Zr5Ge3C in No. 193 by r²SCAN → magnetic moment 0.00 μB per atom
Fe2AsO6 in Pmn21 by r²SCAN+U → largest atomic moment 3.77 μB, magnetisation 0.00 T, size of the spin polarisation at Fermi level 0.0 %, lead of parallel spins over the best other order -9.9 meV per magnetic atom
chalcopyrite CuGaS2 in No. 122 by r²SCANh → volume 18.6 Å³ per atom; vs experimental value: volume 18.75 Å³/atom (diffraction)
tetradymite-type Sb2Te2Se by r²SCAN+rVV10 → magnetic moment 0.00 μB per atom
hexagonal Na3Sb in No. 194 by HSE → computed band gap 1.04 eV; vs experimental value: band gap 1.1 eV (hexagonal, Na3As type, n-type)
ordered TlIn0.5Al0.5Se2 in No. 121 by HSE → computed least direct gap 1.12 eV
SrAgSb in P-6m2 by r²SCAN → formation energy -0.82 eV per atom
Rb4Fe10O17 in No. 2 by r²SCAN → volume 14.0 Å³ per atom
Ru2ZrIn in Fm-3m, compare: mixture by BEEF-vdW against the same mixture → energy in BEEF-vdW above the mixture of its competing phases 26 meV per atom
Ba2MgI6 in No. 147 by vdW-DF-cx → volume 37.4 Å³ per atom
Fe2IrP in No. 82 by r²SCAN → formation energy -0.20 eV per atom
ScP2 in No. 14, compare: mixture by LDA against the same mixture → energy in LDA above the mixture of its competing phases -1 meV per atom
Zr4Os5Al in No. 123 by GGA-PBE → magnetic moment 0.00 μB per atom
K3NaFeCl6 in No. 12 by PBEsol+DMFT at 600 K → magnetic ions' share of the states at the poorer edge of that gap 87 %
Li2Mg(CO3)2 in No. 2 by PBE0 → magnetic moment 0.00 μB per atom
AgFe2F7 in No. 36 by r²SCAN+U → volume 14.1 Å³ per atom